Simulation summary

chalcopyrite lithium selenogallate
functional: PET-MAD-S 1.6+D3(BJ) (machine-learned potential)
second-order elastic constant C44: 28.77 GPa
Poisson's ratio (Hill): 0.293
polycrystalline longitudinal sound velocity: 3.906 km/s
transverse sound velocity v_t of the polycrystalline aggregate: 2.112 km/s
Debye temperature from elastic constants: 247.2 K

C4H10N2O4 (P212121)
functional: rVV10
electron band mass: 3.34 mₑ

NiOF3 (C2/m)
functional: rVV10
remark: without LO-TO splitting
ω_max(Γ): 1573 cm^-1

TaW3Se8 (P-6m2)
functional: r2SCAN+D3(BJ)
ρ_calc: 9.025 g/cm^3
average nearest-neighbor distance: 2.545 Å
lattice parameter a: 3.338 Å
unit-cell edge length c: 26.01 Å
average distance from the Ta site to its 6 nearest neighbors: 2.568 Å

Ba2MgMoO6 (Fm-3m)
functional: r²SCAN
mean atomic volume: 13.3 Å³ per atom

ZnCd3STe3 (R3m)
functional: r²SCAN
E_form: -0.58 eV/atom

AlMnCr (I4mm)
functional: GGA-PBEsol
calculated bandgap: 0.00 eV

Cd2HgSSe2 (Cm)
functional: DD-RSH-CAM
calculated minimum direct band gap: 1.313 eV

IrLaSbO6 (P-31c)
functional: GGA-PBEsol
DOS near E_F (about ±0.4 eV): 0.487 states/eV per atom
spin polarisation near the Fermi level: -39.57 %
maximum spin magnetic moment on a single atom: 0.621 Bohr magnetons

NbLa3Sb5 (P63/mcm)
functional: PET-OMat-S (machine-learned potential)
E_form: -0.92 eV/atom

FeLiI4 (P2/m), FM spin arrangement
functional: rev-vdW-DF2
mean atomic volume: 30.8 Å³ per atom

In2Ga2P3As (I-4m2)
functional: GFN1-xTB (tight binding)
energy difference ΔE with respect to the Cmm2 ordered configuration: 11.34 meV atom⁻¹

SNF3 (Pnma), P = 2 GPa
functional: LDA
mean atomic volume: 11.7 Å³ per atom

CoCu5 (C2/m)
functional: GGA-PBEsol
mean atomic volume: 11.2 Å³ per atom

H2Ca2O3 (P-3m1), +0.8% [11-20] uniaxial strain
functional: HLE17
electron band mass: 0.61 mₑ

AsS (Fm-3m)
functional: SCAN+rVV10
mean atomic volume: 18.6 Å³ per atom
experimental value: AsS (P21/c): volume = 24.99 Å³/atom (293 K, diffraction)